Simulation summary

crystal; symmetry; system; measured; theory; remark; result
LaRh2In3; P6/mmm; -; -; HSE06; -; D(E) averaged from about 0.4 eV below to about 0.4 eV above E_F 0.580 states/eV per atom
Sc3AlO6; P-3m1; -; -; revM11; -; theoretical smallest valence-to-conduction band gap at the same k-point 10.80 eV
InYScAl; #216; -; -; WC; -; "D(E) averaged from about 0.2 eV below to about 0.2 eV above E_F 0.512 states/eV per atom; mean Fermi velocity ⟨v_F⟩ 3.382 10⁵ m/s"
rock-salt GaN; #225; under biaxial strain of -3% in the (111) plane; unstrained GaN (P63mc): volume = 11.52 Å³/atom (diffraction); PBEsol; -; volume per atom 9 Å3/atom
Ge6SiC; #156; under biaxial strain of +0.75% in the (0001) plane; -; HISS; -; theoretical band-gap energy 0.0 eV
Y3Sc2In2N7; #166; -; -; PET-MAD-S 1.6 (machine-learned potential); -; "softest optical mode frequency at q = 0 (negative if unstable) 62.97 cm-1; mean κ_lat (T = 300 K) 7.547 W/(m K); lattice contribution to the thermal conductivity normal to the c axis at 300 K 8.304 W/(m K); lattice contribution to the c-axis thermal conductivity at 300 K 6.032 W/(m K); mean phonon thermal conductivity κ_ph at 300 K, excluding phonon-isotope scattering 7.550 W/(m K)"
Ga5Al3TeSe7; #156; -; -; rVV10; without LO-TO splitting; highest phonon wavenumber at q = 0 (without LO–TO splitting) 433 cm-1
BeGeN2; #122; -; -; PBEsol; -; compression modulus 205 GPa